Calculated properties

When hexagonal URhAl in P$\bar{6}$2m (uniaxial strain ∥ [0001]: +2.25%) is calculated with PBEsol, the net spin moment is 0.6 μ_B/atom. As measured, unstrained URhAl (P-62m) has a saturation moment per atom of 0.35 μB (single crystal, 2 K, SQUID magnetometry).
We ran TASK on trigonal RbLiIrF$_6$ in P312 and found that its net spin moment is 0.1 μ_B/atom.